DFT results

r2SCAN run on ilmenite-type NaNbO3 in R-3, +1% biaxial strain in the (0001) plane finished: unit cell dimension a = 5.396 angstrom, length of lattice vector c = 15.45 angstrom, theoretical density = 4.193 g cm⁻³, average nearest-neighbor distance ⟨dNN⟩ = 1.990 angstrom, d_min(O–first shell) = 1.894 angstrom, first-shell O bond distance (max.) = 1.894 angstrom; vs experimental value: unstrained NaNbO3 (R-3): a = 5.343, c = 15.649 Å (time-of-flight powder neutron diffraction); unstrained NaNbO3 (lueshite, Pbcm): density 4.44 g/cm³
HSE06 run on GeCu₂O₄ in #15, uniaxially strained by +2.4% along [100] finished: unit cell dimension a = 7.948 angstrom, length of lattice vector b = 7.949 angstrom, length of lattice vector c = 9.653 angstrom, theoretical density = 5.746 g cm⁻³, average nearest-neighbor distance ⟨dNN⟩ = 1.824 angstrom, d_min(Cu–first shell) = 1.952 angstrom
r2SCAN run on Hf₃TiRh₂ in #99 finished: unit cell dimension a = 3.196 angstrom, length of lattice vector c = 10.42 angstrom, theoretical density = 12.31 g cm⁻³, average nearest-neighbor distance ⟨dNN⟩ = 2.779 angstrom
r2SCAN run on SrPtO₃ in #63 finished: unit cell dimension a = 3.205 angstrom, length of lattice vector b = 10.28 angstrom, length of lattice vector c = 7.561 angstrom, theoretical density = 8.818 g cm⁻³, average nearest-neighbor distance ⟨dNN⟩ = 2.124 angstrom
r2SCAN run on Al₂B₅N₆P in #160, (0001) plane strained biaxially by +1.5% finished: unit cell dimension a = 2.868 angstrom, length of lattice vector c = 48.44 angstrom, theoretical density = 3.220 g cm⁻³, average nearest-neighbor distance ⟨dNN⟩ = 1.638 angstrom, d_min(P–first shell) = 1.837 angstrom, first-shell P bond distance (max.) = 1.955 angstrom
r2SCAN run on GeSi₂ in #141 finished: unit cell dimension a = 3.895 angstrom, length of lattice vector c = 16.52 angstrom, theoretical density = 3.415 g cm⁻³, average nearest-neighbor distance ⟨dNN⟩ = 2.373 angstrom
r2SCAN run on B2 IrAl in #221 finished: unit cell dimension a = 2.993 angstrom, theoretical density = 13.58 g cm⁻³, average nearest-neighbor distance ⟨dNN⟩ = 2.592 angstrom, d_min(Ir–first shell) = 2.592 angstrom, first-shell Ir bond distance (max.) = 2.592 angstrom; vs experimental value: a = 2.983 Å (CsCl type), density 13.709 g/cm³ (X-ray)
r2SCAN run on GaAlNAs in #156, at a pressure of 6 GPa finished: unit cell dimension a = 3.509 angstrom, length of lattice vector c = 5.875 angstrom, theoretical density = 4.920 g cm⁻³, average nearest-neighbor distance ⟨dNN⟩ = 2.029 angstrom, d_min(Al–first shell) = 1.858 angstrom, first-shell Al bond distance (max.) = 1.858 angstrom
r2SCAN run on GeSi₇ in #160 finished: unit cell dimension a = 3.867 angstrom, length of lattice vector c = 37.88 angstrom, theoretical density = 2.733 g cm⁻³, average nearest-neighbor distance ⟨dNN⟩ = 2.360 angstrom
r2SCAN+rVV10 run on GeSbTe₃ in #11 finished: unit cell dimension a = 7.069 angstrom, length of lattice vector b = 4.112 angstrom, length of lattice vector c = 10.41 angstrom, theoretical density = 6.333 g cm⁻³, average nearest-neighbor distance ⟨dNN⟩ = 2.874 angstrom, conventional unit cell angle β = 90.77 degrees
r2SCAN+rVV10 run on Ti5S2Se6Te2 in P3m1, +2% biaxial strain in the (0001) plane finished: unit cell dimension a = 3.626 angstrom, length of lattice vector c = 30.55 angstrom, theoretical density = 4.927 g cm⁻³, average nearest-neighbor distance ⟨dNN⟩ = 2.556 angstrom, d_min(Se–first shell) = 2.524 angstrom, first-shell Se bond distance (max.) = 2.594 angstrom
HSE06 run on barium disulfide in #71 finished: unit cell dimension a = 5.390 angstrom, length of lattice vector b = 5.614 angstrom, length of lattice vector c = 6.046 angstrom, theoretical density = 3.657 g cm⁻³, average nearest-neighbor distance ⟨dNN⟩ = 2.460 angstrom; vs experimental value: BaS2 (YbS2 type, C2/c): density 3.84 g/cm³ (single crystal, X-ray density, X-ray diffraction)
r2SCAN run on TaIrCoAl in #160, (110) plane strained biaxially by -1% finished: unit cell dimension a = 4.304 angstrom, length of lattice vector c = 10.61 angstrom, theoretical density = 13.48 g cm⁻³, average nearest-neighbor distance ⟨dNN⟩ = 2.621 angstrom, d_min(Ir–first shell) = 2.624 angstrom, first-shell Ir bond distance (max.) = 2.655 angstrom
r2SCAN run on MgZn₂O₃ in #139 finished: unit cell dimension a = 3.008 angstrom, length of lattice vector c = 12.74 angstrom, theoretical density = 5.847 g cm⁻³, average nearest-neighbor distance ⟨dNN⟩ = 2.116 angstrom, d_min(O–first shell) = 2.105 angstrom, first-shell O bond distance (max.) = 2.137 angstrom
r2SCAN run on ScAgSe₂ in #160, uniaxially strained by +1.5% along [0001] finished: unit cell dimension a = 3.904 angstrom, length of lattice vector c = 21.72 angstrom, theoretical density = 5.400 g cm⁻³, average nearest-neighbor distance ⟨dNN⟩ = 2.642 angstrom, d_min(Sc–first shell) = 2.678 angstrom, first-shell Sc bond distance (max.) = 3.232 angstrom; vs experimental value: unstrained ScAgSe2 (orthorhombic, AgErSe2 type, P212121): density 5.33 g/cm³ (X-ray density)
r2SCAN run on Al3NAs2 in I-4m2 finished: unit cell dimension a = 3.726 angstrom, length of lattice vector c = 15.31 angstrom, theoretical density = 3.825 g cm⁻³, average nearest-neighbor distance ⟨dNN⟩ = 2.213 angstrom, d_min(N–first shell) = 2.039 angstrom, first-shell N bond distance (max.) = 2.039 angstrom